Formula  Symmetry  Method  Remark  Result  lab value
hexagonal chromium nickel arsenide CrNiAs  P-62m  r2SCAN+rVV10  -  calculated density 7.71 g/cm³; energy relative to competing phases -73 meV per atom; cohesive energy 4.25 eV atom⁻¹; DOS at EF 0.26 per eV per atom  -
orthorhombic NdPt3Cd2In3 intermetallic  Amm2  DFT (r2SCAN)  -  energy relative to competing phases 63 meV per atom; DOS at EF 0.42 per eV per atom  -
tetragonal BaSr4PbBi2 intermetallic  I-4m2  DFT (r2SCAN)  -  total magnetic moment per atom 0.00 μB per atom  -
orthorhombic K2TeOF4  Cmcm  r2SCAN+rVV10  -  enthalpy of formation -2.48 eV atom⁻¹  -
Ba3CaBi2  P4/mmm  DFT (r2SCAN)  -  calculated density 5.69 g/cm³; cohesive energy 3.14 eV atom⁻¹; DOS at EF 0.24 per eV per atom  -
SrCuF5  C2/c  DFT (r2SCAN)  -  enthalpy of formation -2.75 eV atom⁻¹  -
tetragonal iron chromium fluoride FeCrF6  P42nm  r2SCAN+rVV10  -  total magnetic moment per atom 0.25 μB per atom  -
RaAl2Po4  Cccm  r2SCAN+rVV10  -  calculated density 6.76 g/cm³; energy relative to competing phases -52 meV per atom; cohesive energy 3.47 eV atom⁻¹  -
orthorhombic uranium ruthenium phosphide URuP  Pnma  DFT (r2SCAN)  the crystal is unstable  exothermicity of the reaction with ice 3.59 eV per molecule  -
monoclinic Al(OH)F2·H2O  C2/m  r2SCAN+rVV10  -  calculated density 2.40 g/cm³; energy relative to competing phases 17 meV per atom; cohesive energy 4.54 eV atom⁻¹  -
1T-tantalum(IV) telluride  P-3m1  r2SCAN+rVV10  -  total magnetic moment per atom 0.00 μB per atom  -
rhombohedral barium zirconium borate (BaZr(BO3)2)  R-3m  hybrid DFT (HSE06)  -  calculated band gap 5.68 eV  -
monoclinic barium gold antimonide BaAuSb2  P21/m  DFT (r2SCAN)  -  atomic volume 31.6 Å3/atom  -
tetragonal cadmium beryllium sulfide Cd3BeS4  I-42m  r2SCANh  -  calculated band gap 2.75 eV  -
orthorhombic potassium platinum arsenide K2PtAs2  Cmcm  optB86b-vdW  -  atomic volume 27.0 Å3/atom  -
monoclinic lithium gallium selenide Li5GaSe4  Pm  HSEsol  -  calculated band gap 2.21 eV  Li5GaSe4 (monoclinic Li5GaS4-type, P21/m): band gap = 3.2 eV (powder, diffuse reflectance spectroscopy)